DFT results

Task: estimate the r²SCAN result for AlGaZn$_{2}$ [C2/m, No. 12] (under 4 GPa).
Answer: longest distance from Al to its first shell of neighbours 2.768 Å and change in volume -4.272 %

Task: estimate the r2SCAN+D4 result for cubic ZnS (ε_[001] = +2%, uniaxial).
Answer: energy relative to the unstrained cell 1.463 meV/atom and uniaxial stress, positive in tension 1.242 GPa

Q: What does PBEsol+U+SOC give for Hg$_{3}$CdSTe$_{3}$ [R3m, No. 160] (remark: without LO-TO splitting)?
A: The highest zone-center phonon frequency is 243 cm⁻¹.

Task: estimate the r²SCAN result for LiAu [I4$_{1}$/amd, No. 141].
Answer: density of states within about 0.2 eV of the Fermi level 0.265 states/eV per atom and mean Fermi velocity 9.069 10⁵ m/s

Task: estimate the PET-OMat-S (machine-learned potential) result for Pt$_{3}$Co$_{3}$Ru$_{3}$VTa$_{2}$ [P-1, No. 2].
Answer: shear modulus (Hill average) 147.5 GPa, Young's modulus (Hill average) 366.8 GPa, highest zone-centre vibration of the computed cell 247.1 cm⁻¹, energy of mixing from VRuCoPt and TaRuCoPt in the Pmmm structure 11.76 meV/atom, Poisson's ratio (Hill average) 0.244 and longitudinal speed of sound in a polycrystal 5.438 km/s

Q: What does PET-OMAD-S (machine-learned potential) give for Ba$_{2}$CN$_{2}$I$_{2}$ [C2/m, No. 12]?
A: The formation energy is -1.34 eV per atom.

Task: estimate the PBEsol result for triclinic V$_{2}$Mg$_{2}$O$_{7}$ (ε_[100] = +1.6%, uniaxial).
Answer: static dielectric constant 12.7
As measured, unstrained V2Mg2O7 (P-1) has a static permittivity of 10.5 (polycrystal, microwave dielectric measurement).

Q: What does HSE06+BSE give for GeSe$_{2}$O$_{6}$ [P2$_{1}$/c, No. 14] (+0.5% isotropic strain within the (100) plane)?
A: The binding energy of the lowest direct exciton is 0.829 eV, the energy of the lowest bright exciton is 5.054 eV and the refractive index at 589 nm with excitons is 1.957.

Q: What does PBEsol give for InSrP [P3m1, No. 156]?
A: The elastic constant C13 is 27.29 GPa, the elastic constant C33 is 57.92 GPa, the elastic constant C44 is 29.01 GPa, the Poisson's ratio (Hill average) is 0.245, the longitudinal speed of sound in a polycrystal is 4.049 km/s and the transverse speed of sound in a polycrystal is 2.352 km/s.

Task: estimate the HISS result for RhTi [Cmmm, No. 65].
Answer: computed band gap 0.00 eV
Measurements on RhTi (phase not stated) find a band gap of 0 eV (a metal, no gap).

Q: What does WC give for AlLiI$_{4}$ [I-4, No. 82]?
A: The computed smallest direct gap is 3.714 eV.

Q: What does PBEsol give for V$_{4}$NbZr [F-43m, No. 216] (ε_[111] = +1%, uniaxial)?
A: The volume is 15.3 Å³ per atom.

Q: What does AM05 give for MgCs$_{2}$H$_{4}$ [I4/mmm, No. 139] (ε_[100] = -1.6%, uniaxial)?
A: The energy relative to the unstrained cell is 0.559 meV/atom and the uniaxial stress, positive in tension is -0.567 GPa.

Q: What does r²SCAN give for Cd$_{2}$Ge$_{2}$AsP$_{2}$Sb [C2, No. 5] (remark: without LO-TO splitting)?
A: The highest zone-center phonon frequency is 340 cm⁻¹.

Q: What does HSEsol give for SbTe$_{5}$ [P2/m, No. 10] (+2% isotropic strain within the (001) plane)?
A: The computed band gap is 0.00 eV.

Q: What does HSE06 give for wurtzite ZnO (ε_[11-20] = +1%, uniaxial)?
A: The computed band gap is 2.50 eV.
Experiment gives unstrained ZnO (P63mc) a band gap of 3.2 eV (300 K).

Q: What does LDA give for Al$_{3}$ScInN$_{5}$ [R3m, No. 160] (ε_[0001] = -1.2%, uniaxial)?
A: The volume is 11.8 Å³ per atom.

Task: estimate the WC result for Li$_{2}$GeO$_{3}$ [Cmc2$_{1}$, No. 36] (remark: doubtful: it includes the strain energy of another functional's geometry).
Answer: formation energy -1.97 eV per atom

Q: What does HSE06 give for CrAu5 [Cmmm]?
A: The volume is 17.3 Å³ per atom.

Task: estimate the PBEsol result for LiIrSe2 [R-3m] (remark: doubtful).
Answer: mean electronic relative permittivity 14.17 and long-wavelength refractive index (mean over directions) 3.764

Task: estimate the PBEsol result for SrPdCl6 [R-3].
Answer: static dielectric constant 8.5

Task: estimate the r²SCAN result for Zn$_{3}$PbSe$_{2}$Te$_{2}$ [Amm2, No. 38].
Answer: lowest optical phonon at the zone centre (negative if imaginary) 33.77 cm⁻¹, mean electronic relative permittivity 8.877 and long-wavelength refractive index (mean over directions) 2.979

Task: estimate the TPSS result for RhKO$_{2}$ [Fd-3m, No. 227] (remark: doubtful: it includes the strain energy of another functional's geometry).
Answer: formation energy -1.04 eV per atom

Task: estimate the HSE06 result for SnSc$_{2}$Te [C2/m, No. 12].
Answer: computed band gap 0.00 eV